Computed values

- RaTi2OTe2 in P4/mmm: DFT (r2SCAN) atomic volume 24.2 Å3/atom
- Bi2Se3 (bismuth selenide) in P63cm, #185: r2SCAN+rVV10 atomic volume 30.9 Å3/atom; vs measured: Bi2Se3 (R-3m): volume 28.38 Å³/atom (diffraction)
- K2CaAu3Bi3 in P63/mcm, no spin: DFT (r2SCAN) atomic volume 31.2 Å3/atom
- TmPtSn in P-62m: DFT (r2SCAN) atomic volume 21.0 Å3/atom
- Cd2B2O5 (cadmium pyroborate) in P-1, #2: r2SCAN+rVV10 atomic volume 11.6 Å3/atom; vs measured: volume 11.68 Å³/atom (293 K, diffraction)
- Ca2NI in P63/mmc, #194: r2SCAN+rVV10 atomic volume 22.4 Å3/atom
- ThPt5Sb (thorium platinum antimonide) in R-3m, #166: DFT (r2SCAN) atomic volume 18.6 Å3/atom
- K3MoO3 (potassium molybdenum oxide) in R-3, #148: DFT (r2SCAN) atomic volume 20.1 Å3/atom
- Be2MnO4 (beryllium manganese oxide) in Cmmm, #65: r2SCAN+U atomic volume 7.8 Å3/atom
- Ba8SiAs4Te4 in F-43m, #216: r2SCAN+rVV10 atomic volume 38.3 Å3/atom
- Rb2As3 (rubidium arsenide) in Fmmm, #69: r2SCAN+rVV10 atomic volume 34.5 Å3/atom
- intermetallic Cs19K5Sn24 in F-43m, #216: DFT (r2SCAN) atomic volume 53.8 Å3/atom
- KPdI4 (potassium palladium iodide) in Pmmm, #47: r2SCAN+rVV10 atomic volume 42.9 Å3/atom
- Fe2WO6 (iron tungsten oxide) in P42/mnm, #136: DFT (PBE) atomic volume 10.8 Å3/atom; vs measured: Fe2WO6 (Pbcn): volume 10.59 Å³/atom (diffraction)
- Ca2BN2(N3) in R-3m, #166: DFT (r2SCAN) atomic volume 15.4 Å3/atom
- CsTiF4 (cesium titanium fluoride) in P4/mmm, #123: hybrid DFT (HSE06) atomic volume 18.0 Å3/atom; vs measured: CsTiF4 (P4/nmm): volume 16.91 Å³/atom (diffraction)